PBEsol predicts that 2H-gold has a lattice constant a of 2.860 Å, a lattice constant c of 4.805 Å, a density of 19.22 g/cm³ and a mean distance to the nearest neighbour of 2.860 Å. When Au (P63/mmc) is measured, a = 2.9, c = 4.88 Å (diffraction). When Au (fcc, Fm-3m) is measured, the density is 19.29 g/cm³ (293 K). r2SCAN predicts that Pt3In (space group Cmmm) has a lattice constant a of 5.665 Å, a lattice constant b of 7.532 Å, a lattice constant c of 3.059 Å, a density of 17.81 g/cm³ and a mean distance to the nearest neighbour of 2.809 Å. Experimentally, Pt3In (yixunite, Pm-3m) has a density of 18.33 g/cm³ (given as specific gravity). r2SCAN predicts that AlSiP (space group #160) has a lattice constant a of 3.852 Å, a lattice constant c of 28.66 Å, a density of 2.328 g/cm³ and a mean distance to the nearest neighbour of 2.335 Å. r2SCAN gives Al5CoTa (space group #123) a lattice constant a of 4.041 Å, a lattice constant c of 6.493 Å, a density of 5.871 g/cm³ and a mean distance to the nearest neighbour of 2.517 Å.